DFT results

With DFT (LDA), we obtain for Hf₆Pd₁₆Al₇ [#225] a bulk modulus of 188 GPa.
Calculations on SrBON [#14] with hybrid DFT (HSE06) yield a calculated least direct gap of 4.81 eV.
Calculations on PdAuSe₄ [#12] (no spin) with r2SCAN+rVV10 yield a density of 8.38 g/cm³, a cohesive energy of 3.31 eV/atom and a states at Fermi level of 0.35 per eV per atom.
With DFT (r2SCAN), we obtain for lead hexathiohypodiphosphate [#14] a shear modulus of 16 GPa and a Young's modulus of 41 GPa.
Calculations on La₂YO₃TeI [#129] with DFT (r2SCAN) yield a bulk modulus of 36 GPa.
Calculations on CsAl3Si2F18 [P-3m1] with DFT (r2SCAN) yield a volume of 17.7 Å³/atom.
Calculations on Zn₃Ga₄Al₃Ge₃N₁₃ [#173] with hybrid DFT (HSE06) yield a calculated band gap of 3.33 eV.
With r2SCAN+rVV10, we obtain for Cs₆SiTeF₈ [#225] a volume of 24.6 Å³/atom.
With DFT (r2SCAN), we obtain for Dy₃NpO₈ [#139] a volume of 12.3 Å³/atom.
With DFT (r2SCAN), we obtain for TlNbV₂O₈ [#57] a shear modulus of 10 GPa and a Young's modulus of 25 GPa.
With DD-r2SCANH with spin-orbit coupling, we obtain for Rb₅Li₄CuMg₂Zn₃TeS₉ [#44] a calculated band gap of 3.11 eV.
With hybrid DFT (HSE06), we obtain for KLiO [#194] a calculated least direct gap of 4.19 eV, a density of 2.51 g/cm³ and an energy above competing phases of 87 meV/atom.
With DFT (r2SCAN), we obtain for copper bismuth oxide [#135] a largest atomic moment of 0.68 μB, a magnetisation of 0.00 T and a lead of parallel spins over the best other order of -1 meV per magnetic atom. In experiments on Bi2CuO4 (P4/ncc), the ordered moment is 0.85 μB (for Cu, by neutron diffraction).
With r2SCANh, we obtain for Ba₆SrCuSn₈O₂₄ [#25] a volume of 13.9 Å³/atom.
With r2SCAN+rVV10, we obtain for CsCaYTe₃ [#11] a shear modulus of 19 GPa and a Young's modulus of 48 GPa.
Calculations on Bi₂MgTe₄ [#12] with r2SCAN+rVV10 yield a volume of 33.2 Å³/atom.
With DFT (r2SCAN), we obtain for a neutral O vacancy defect in SrLa₇Al₈O₂₄ [#221] a change of the net moment by a vacancy of 0.00 μB.
With r2SCAN+rVV10, we obtain for CsNi6Ir3In8Sb2 [R-3m] a volume of 20.3 Å³/atom.
With DFT (r2SCAN), we obtain for RbPtCu₅AlAs₂ [#156] a net moment of 0.00 μB/atom.
Calculations on CaBe₈C₃N₂ [#164] with DFT (r2SCAN) yield a net moment of 0.00 μB/atom.
Calculations on Ti₄Ge₄AsTe₃ [#99] with DFT (r2SCAN) yield a net moment of 0.00 μB/atom.
With DFT (r2SCAN), we obtain for the (101) facet of BiScO₄ [#13] an ionization energy of 6.00 eV.
With GW (G0W0 from r2SCAN), we obtain for Mg₃ZnO₄ [#139] (start: r²SCAN) a calculated band gap of 5.36 eV.
With r2SCAN+U, we obtain for monoclinic WO2 [P21/c] a shear modulus of 104 GPa and a Young's modulus of 273 GPa.